Computed values

## BaIO6Y in No. 149
HSE results
theoretical energy gap: 4.02 eV

## In$_{3}$GaP$_{4}$ in Amm2, no. 38, +1.5% (001) biaxial strain
HSE06@PBE results
theoretical energy gap: 1.14 eV
measured: In0.75Ga0.25P (P63mc): band gap = 1.6 eV (nanostructure, 10 K, photoluminescence assigned to band-to-band emission)

## TiMo$_{3}$N$_{4}$ in P2/m, no. 10, +4.5% (001) biaxial strain
TPSS results
theoretical energy gap: 0.00 eV

## TiNbO$_{4}$ in I$\bar{4}$m2, no. 119, strained +4.5% in shear between [100] and [001]
LDA results
theoretical energy gap: 0.00 eV

## AlCl3 in C2/c, at 2 GPa
HSE06+D3(BJ) results
theoretical energy gap: 5.63 eV

## GeHfO3 in Pm-3m, at 12 GPa
MS-PBEl results
theoretical energy gap: 1.72 eV

## Sc$_{3}$GeN in Pm$\bar{3}$m, no. 221, at 3 GPa
HSE12 results
theoretical energy gap: 0.00 eV

## SbSO in I4/mmm
HSE results
remark: doubtful
theoretical energy gap: 0.37 eV

## Pb5S2Se2Te in C2/m, -2.25% uniaxial strain along [010], other dimensions held
GW (G0W0@HSE06) results
theoretical energy gap: 0.73 eV

## LiRuPb$_{2}$O$_{6}$ in R3, no. 146
HSE results
theoretical energy gap: 0.00 eV

## TlLi$_{2}$BiCl$_{6}$ in R$\bar{3}$, no. 148
HSE results
theoretical energy gap: 4.28 eV

## Ti$_{3}$RuCoCu in I4/mmm, no. 139, -1.5% (001) biaxial strain
GGA-PBEsol results
theoretical energy gap: 0.00 eV

## Br in C2/m, no. 12, at 4 GPa
rVV10 results
theoretical energy gap: 0.00 eV

## L21 NbCo$_{2}$Al, -0.5% strain applied along the [001] axis
vdW-DF-cx results
theoretical energy gap: 0.00 eV

## C$_{4}$H$_{12}$CuN$_{2}$O$_{4}$ in P2$_{1}$/c, no. 14, at 0.5 GPa
r2SCAN+D3(BJ) results
theoretical energy gap: 1.66 eV

## Mo2As2P in Amm2
PBEsol+DMFT results
theoretical energy gap: 0.00 eV

## Zn$_{2}$HgSe$_{3}$ in P1, no. 1, lattice parameters set to Zn$_{2}$HgS$_{3}$ values
HSE results
theoretical energy gap: 1.37 eV

## GaAs5 in Cc, at 2 GPa
HSE06+D3(BJ) results
theoretical energy gap: 0.00 eV

## Pt$_{3}$TiTeSe$_{7}$ in P3m1, no. 156, at 1 GPa
r2SCAN+rVV10 results
theoretical energy gap: 0.00 eV

## Zr$_{3}$In$_{2}$Ga in P4/mmm, no. 123, -1.5% strain applied along the [100] axis
GGA-PBEsol results
theoretical energy gap: 0.00 eV

## PF$_{3}$ in Ama2, no. 40
M06-HF results
theoretical energy gap: 13.15 eV

## Al2PAs in R3m, -2.4% biaxial strain in the (10-10) plane
evGW0@r2SCAN results
theoretical energy gap: 1.96 eV

## CoPt$_{2}$Ni$_{6}$ in C2/m, no. 12
GGA-PBEsol results
theoretical energy gap: 0.00 eV

## Ca$_{2}$ScNbO$_{6}$ in Fm$\bar{3}$m, no. 225
QSGW results
theoretical energy gap: 5.65 eV